Calculated properties

Crystal & Symmetry & Case & Method & Mean atomic volume [A^3/atom] & observed \\
\hline
S & I4/mmm, tetragonal & - & HSE06+D3(BJ) & 21.1 & S (Fddd): volume 25.78 Å³/atom (diffraction) \\
ScPd2Cd & Fm-3m & - & SevenNet-l3i5 (machine-learned potential) & 17.8 & - \\
Cs2ScI5 & P4/mmm, tetragonal & +0.75% uniaxial strain along [001] & GGA-PBEsol & 47.9 & - \\
LaAu4Pb3 & P4/mmm, tetragonal & - & HISS & 25.6 & - \\
V3Se & I-42m & +3% uniaxial strain along [001] & HISS & 13.2 & - \\
NbRh2Co & P4/mmm, tetragonal & - & PET-OMat-S (machine-learned potential) & 14.0 & - \\
CaCuOS & P4/nmm, tetragonal & - & SevenNet-0 (machine-learned potential) & 19.1 & - \\
Rb2KCu3As2 & R-3m & - & vdW-DF3-opt2 & 25.8 & - \\
SrPb2SnTe3S & Pm, monoclinic & +2% uniaxial strain along [100] & r²SCAN & 34.0 & - \\
HfNbCoGe2 & C2/m & - & MACE-MPA-0 (machine-learned potential) & 15.9 & - \\
NiAs-type MgTe & P63/mmc & -1% uniaxial strain along [11-20] & r²SCAN & 26.1 & unstrained MgTe (P63mc): volume 32.42 Å³/atom (diffraction) \\
MoRu2Ni & P4/mmm, tetragonal & - & SevenNet-l3i5 (machine-learned potential) & 13.7 & - \\
CaCo2O3 & Cmmm, orthorhombic & - & r²SCAN & 12.0 & - \\
Bi2RuTiO6 & C2/m & - & PET-OMat-S (machine-learned potential) & 12.9 & - \\
V2Rh3 & I4/mmm, tetragonal & - & r²SCAN & 13.6 & - \\
monoclinic NbTe2 & - & - & r2SCAN+D3(BJ) & 26.3 & volume 26.20 Å³/atom (diffraction) \\
In7PAs4Sb2 & R3m, rhombohedral & - & PET-OMat-S (machine-learned potential) & 31.1 & - \\
Fe4Ga & I4/m, tetragonal & - & GGA-PBEsol & 11.7 & - \\
Cu2HgPbSe2Te2 & C2, monoclinic & - & PET-MAD-S 1.6 (machine-learned potential) & 28.3 & - \\
Ta3TiC2Ge2 & P3m1 & - & PET-OMat-S (machine-learned potential) & 14.0 & - \\
Ba2Ti2SnO8 & C2/m, monoclinic & - & SevenNet-0 (machine-learned potential) & 15.6 & - \\
LaSc3Co4Ge2Si2 & I4mm, tetragonal & -1% biaxial strain in the (001) plane & SevenNet-0 (machine-learned potential) & 17.0 & - \\
SnSb2O6 & C2/c & -0.8% biaxial strain in the (001) plane & GGA-PBEsol & 12.7 & - \\
ReNi7 & P-6m2, hexagonal & - & LDA & 10.5 & - \\